Computed values

B2H6 (space group P2_1/c) by r2SCAN+rVV10 -> volume 8.7 Å³/atom [experiment: volume = 9.92 Å³/atom (diffraction)]
Cs2NaFeAs2 (space group Ibam) by r²SCAN -> density 4.47 g/cm³, energy above competing phases -21 meV/atom, cohesive energy 2.64 eV/atom
AlB3O6 (space group C2) by r²SCAN -> magnetic moment 0.00 μB/atom
Tl2IBr (space group R-3m) by HSE -> computed least direct gap 2.63 eV
beta-PbF2 by r2SCAN's harmonic phonons, and in part a learned potential's expansion of a structure that it relaxed and DFT didn't -> zero-point shift of the gap, with r2SCAN's phonons -831 meV, shift of the gap at 300 K from the static crystal's, with r2SCAN's phonons -1240 meV, change of the gap with temperature near 300 K, with r2SCAN's phonons -2.392 meV/K
W3Ni3Si2P (space group P-62m) by r²SCAN -> volume 12.4 Å³/atom
BaSiP2 (space group C2/c) by HSE -> computed least direct gap 1.92 eV
CaBe2Si2O7 (space group Pmn21) by r²SCAN -> volume 10.5 Å³/atom
LiMn2Se2S (space group Cc) by r²SCAN -> density 3.67 g/cm³, cohesive energy 3.64 eV/atom, states at Fermi level 0.374 per eV per atom
RuPS (space group P2_1/c) by GGA-PBE -> computed band gap 0.60 eV
YCoH6 (space group R-3m) by r²SCAN -> volume 7.3 Å³/atom
CsMnI3 (space group P6_3/mmc) by r2SCAN+U+V (U and V by linear response) -> band gap by r2SCAN+U+V 3.63 eV
Ba2VSi2O7I (space group P4bm) by r2SCAN+U -> bulk modulus 95 GPa
Hg3AsSe4I (space group P63mc) by HSE06+D3 -> volume 27.5 Å³/atom
RaBa3Ta2O9 (space group P-6) by r²SCAN -> density 7.02 g/cm³, cohesive energy 6.46 eV/atom
RbKFe2S4 (space group P-4m2) by r²SCAN -> magnetic moment 0.00 μB/atom
KB2PO6 (space group P2_1) by HSE -> computed band gap 7.79 eV
TaF3 (space group P-62m) by r2SCAN+rVV10 -> volume 13.8 Å³/atom
Rb2Ta4O11 (space group C2/m) by r²SCAN -> formation energy -2.87 eV/atom
ZnSO4·H2O (space group C2/c) by r²SCAN -> density 3.36 g/cm³, energy above competing phases -27 meV/atom, cohesive energy 4.02 eV/atom [experiment: density = 3.28 g/cm³ (288 K)]
YInS2 (space group R-3m) by HSEsol -> magnetic moment 0.00 μB/atom
AcOCl (space group P4/nmm) by rev-vdW-DF2 -> volume 21.3 Å³/atom [experiment: volume = 21.31 Å³/atom (diffraction)]
BiFeO3 (space group Cm), pH: 7 by a Pourbaix diagram (r2SCAN, with tabulated energies of ions and oxides) -> driving force to decompose in water at pH 7 and 1.23 V 0.01 eV per atom, share of its atoms other than O and H that dissolve or leave as gas at pH 7 and 1.23 V 0.0 %, volume of the solids with oxygen that it turns into at pH 7 and 1.23 V, over its own 1.0
NiRh2O4 (space group Imma) by r2SCAN+U -> lead of parallel spins over the best other order -5 meV per magnetic atom
CsAsS2 (space group Cc), start: r²SCAN by G0W0@r2SCAN -> least direct gap by G0W0 from r2SCAN 4.36 eV, excess of the least direct gap over the band gap by G0W0 from r2SCAN 0.12 eV
Eu2MgZn (space group Fm-3m) by GGA-PBE -> volume 28.9 Å³/atom
TiF2 (space group Fm-3m) by r²SCAN -> largest atomic moment 1.46 μB, magnetisation 0.00 T, lead of parallel spins over the best other order -3 meV per magnetic atom
GaAl3O6 (space group R3) by r²SCAN -> bulk modulus 251 GPa
Na2AlCrO4 (space group P2/m), double counting: following, kelvin: 600 by PBEsol+DMFT at 600 K, paramagnetic -> paramagnet's largest lasting local moment along one axis by DMFT 2.9 μB, largest instantaneous local moment along one axis by DMFT 3.07 μB
BaMgSiS4 (space group Ama2) by r2SCAN+rVV10 -> computed band gap 4.00 eV
Rb2GdGaSi4O12 (space group C2/c) by r²SCAN -> volume 15.4 Å³/atom [experiment: volume = 15.41 Å³/atom (293 K, diffraction)]
Pd6In5 (space group P3m1) by r²SCAN -> formation energy -0.51 eV/atom